Computed values

AlAgO₂ (space group P3m1, #156) | MACE-MPA-0 (machine-learned potential) | lowest optical-branch frequency at the BZ center (negative for an imaginary mode): 58.83 cm-1
ordered Ge₀.₇Si₀.₃ (space group R3m, #160), (101̄0) biaxial strain, ε_∥ = +1.6%, ε_⊥ = 0 | Tersoff (force field) | E_strained − E_unstrained: 6.895 meV atom⁻¹ | half-trace of the in-plane stress tensor (compression negative): 3.053 GPa
W₂InNaO₈ (space group P2, #3) | LDA | energy measured from that of the P2/c ordering with an unlike-pair fraction of 0%: 0.561 meV atom⁻¹
CoNiBe₂ (space group Fm3̄m, #225) | GGA-PBEsol | density: 6.636 g cm⁻³ | mean nearest-neighbour (NN) spacing: 2.226 Å | a-axis lattice constant: 5.140 Å | Ni-site bond length averaged over the 8 nearest neighbours: 2.226 Å
PtHfS₄, sheet | WC | electron affinity: 5.2 eV
η2-CuAl, under biaxial strain of +0.8% in the (100) plane | EAM (force field) | V/N: 14 Å^3/atom; vs measured: unstrained CuAl (C2/m): volume = 14.03 Å³/atom (diffraction)
CdCsBr₃ (space group P6₃/mmc, #194), +2% uniaxial strain parallel to [112̄0] | PET-OMAD-S (machine-learned potential) | V/N: 34 Å^3/atom; vs measured: unstrained CdCsBr3 (P63mc): volume = 34.87 Å³/atom (293 K, diffraction)
ScSbSe2Te, sheet | GGA-PBE (remark: without LO-TO splitting) | highest Γ-point phonon frequency: 246 cm-1
LaBN₂ (space group P1̄, #2), (010) biaxial strain, ε_∥ = +3%, ε_⊥ = 0 | MACE-MPA-0 (machine-learned potential) | E_strained − E_unstrained: 20.71 meV atom⁻¹ | half-trace of the in-plane stress tensor (compression negative): 7.976 GPa
ordered Mg₀.₄Zn₀.₆O (space group Cm, #8) | r²SCAN | V/N: 12 Å^3/atom
ScAlBN3 (space group P3m1) | GGA-PBE | theoretical E_g: 2.2 eV
Li2NiGaF7 (space group Ima2) | PBE+U | maximum atom-resolved spin moment: 1.840 Bohr magnetons
ordered Cd₀.₅Zn₀.₅In₂O₄ (space group F4̄3m, #216), -0.75% uniaxial strain parallel to [001] | r²SCAN (remark: doubtful) | orientationally averaged effective hole mass (harmonic average): 2.755 m_e
TaGaC₂ (space group P6₃mc, #186) | GGA-PBEsol | conduction-band effective mass: 0.41 m_e
ordered MoS₀.₅Se₁.₅, sheet, isotropic in-plane strain of -1.6% | optB86b-vdW | orientationally averaged effective hole mass (harmonic average): 0.669 m_e
type-VIII clathrate Si, +2.4% uniaxial strain parallel to [001] | LDA | V/N: 22 Å^3/atom; vs measured: unstrained Si (Fd-3m): volume = 20.02 Å³/atom (298 K, diffraction)
TlAgSe (space group Pnma, #62) | GGA-PBE | orientationally averaged effective hole mass (harmonic average): 0.520 m_e
NbPb₂InO₆ (space group P4/mmm, #123) | GGA-PBEsol | theoretical E_g: 0.9 eV
Sn3Si5 (space group R3m), +2% biaxial strain in the (0001) plane | GGA-PBE | theoretical E_g: 0.0 eV
FeCoB2 (space group I-4m2) | WC | magnetic moment per atom: 0.4 μB per atom
ZrSiO₄ (space group Amm2, #38) | HSE06@PBE | theoretical direct gap E_g,dir: 6.496 eV
ordered RuGe₀.₂₅Si₀.₇₅ (space group R3, #146), uniaxial ε_[0001] = +1.5%, ε_⊥ = 0 | r²SCAN | E_strained − E_unstrained: 3.534 meV atom⁻¹ | axial stress under uniaxial loading (tensile positive): 5.632 GPa
Na (space group Im-3m) | GGA-PBEsol | DOS near E_F (about ±0.2 eV): 0.453 states/eV per atom | mean Fermi speed: 10.81 10⁵ m/s | G_VRH: 2.81 GPa | Young's modulus E in the Hill approximation: 7.53 GPa | elastic stiffness c11: 8.81 GPa | elastic stiffness c12: 7.42 GPa; vs measured: shear modulus = 1.7 GPa (295 K, acoustic), Young's modulus = 6.8 GPa (bcc), C11 = 7.3 GPa (cubic, single crystal, 298 K, adiabatic), C12 = 6.22 GPa (single crystal, 299 K, low reliability)
3C-SiC (space group F-43m), -1% biaxial strain in the (111) plane | PET-OMat-S (machine-learned potential) (remark: without LO-TO splitting) | highest Γ-point phonon frequency: 799 cm-1; vs measured: unstrained SiC (3C (zinc blende), F-43m): highest zone-centre phonon = 797.5 cm⁻¹ (292 K, FTIR reflectance)